With GFN1-xTB (tight binding), we obtain for ordered GaP0.5As0.5 [P3m1] a volume of 23.2 Å³/atom.
With SevenNet-l3i5 (machine-learned potential), we obtain for CrGe2S3 [Immm] (-1.2% uniaxial strain along [001]) (remark: doubtful: it relaxed to a cell whose proportions differ from the given one's by over 8%) a volume of 18.4 Å³/atom.
Calculations on MoSe2 [P2_1/m] with rev-vdW-DF2 yield a volume of 21.0 Å³/atom.
With PET-MAD-S 1.6 (machine-learned potential), we obtain for ordered Ta0.5Nb0.5C [C2/m] (R-3m order) a volume of 11.2 Å³/atom.
With PET-OMat-S+D3(BJ) (machine-learned potential), we obtain for AsSe [P-3m1] a volume of 22.4 Å³/atom. As measured, AsSe (P21/c) has a volume of 26.65 Å³/atom (diffraction).
Calculations on SnGeSi [P3m1] with DFT (PBEsol) yield a volume of 25.6 Å³/atom.
With DFT (PBEsol), we obtain for VTiNb2S8 [Cm] a volume of 20.7 Å³/atom.
With PBE+D3(BJ), we obtain for SnSSe [R3m] a volume of 22.9 Å³/atom.
With DFT (PBE), we obtain for FeOsSb3As [Pm] (-3% uniaxial strain along [010]) a volume of 19.9 Å³/atom.
Calculations on Ge5Si9 [R3m] (+1.5% biaxial strain in the (10-10) plane) with MACE-MPA-0 (machine-learned potential) yield a volume of 21.8 Å³/atom.
Calculations on NbHfO4 [C2/m] with r2SCAN meta-GGA yield a volume of 13.8 Å³/atom.
With PET-MAD-S 1.6 (machine-learned potential), we obtain for Hf3Mo3CN5 [P2/m] a volume of 11.0 Å³/atom.
Calculations on BeCd3Se4 [Cmmm] with DFT (PBEsol) yield a volume of 21.0 Å³/atom.
With r²SCAN+rVV10, we obtain for AlNbBi2Cl2 [P2/m] a volume of 25.2 Å³/atom.
With PET-OMAD-S (machine-learned potential), we obtain for BN [F-43m] a volume of 5.9 Å³/atom. In the lab, BN (F-43m) shows a volume of 5.91 Å³/atom (diffraction).
With PET-MAD-S 1.6 (machine-learned potential), we obtain for Sn2CuAu [P-3m1] (-1.5% uniaxial strain along [1-100]) a volume of 20.6 Å³/atom.
With PET-OMat-S+D3(BJ) (machine-learned potential), we obtain for ordered Ge0.5Si2.5N4 [Pm] (+1.2% biaxial strain in the (010) plane) a volume of 11.0 Å³/atom.
With r²SCAN+D3(BJ), we obtain for Ca3PAs [Pmm2] a volume of 31.8 Å³/atom.
Calculations on GaIn2N3 [P3m1] with DFT (PBEsol) yield a volume of 14.4 Å³/atom.
With CHGNet 0.3.0 (machine-learned potential), we obtain for Gd2RuMnO6 [Fm-3m] a volume of 12.4 Å³/atom.
Calculations on SnCu2Ag [F-43m] with DFT-LDA yield a volume of 15.0 Å³/atom.
Calculations on GeSe2 [Fdd2] (+1.5% biaxial strain in the (001) plane) with DFT (PBE) yield a volume of 33.9 Å³/atom.
Calculations on TiNbRu2 [P4/mmm] with DFT (PBE) yield a volume of 15.2 Å³/atom.
Calculations on PtAgW2 [Pmm2] with EAM (force field) yield a volume of 17.0 Å³/atom.
Calculations on SnNiRhMn [F-43m] with DFT (PBEsol) yield a volume of 14.3 Å³/atom.
With WC, we obtain for ordered Mg0.5Zn0.5Te [P3m1] a volume of 30.6 Å³/atom.
With GFN1-xTB (tight binding), we obtain for MoNbSSe3 [P3m1] a volume of 18.2 Å³/atom.
With r2SCAN meta-GGA, we obtain for Ti2HfSiO8 [Pm] a volume of 10.3 Å³/atom.
Calculations on AgSrAs [P6_3/mmc] with r2SCAN meta-GGA yield a volume of 24.9 Å³/atom. In the lab, it shows a volume of 24.55 Å³/atom (diffraction).
With PET-OMat-S (machine-learned potential), we obtain for ordered GaAs0.75Sb0.25 [Cm] (+0.5% biaxial strain in the (001) plane) a volume of 25.5 Å³/atom.
With DFT (PBEsol), we obtain for As2Se [I4_1/amd] a volume of 21.1 Å³/atom.
Calculations on CoNi4Si10 [R-3m] with DFT (PBE) yield a volume of 13.3 Å³/atom.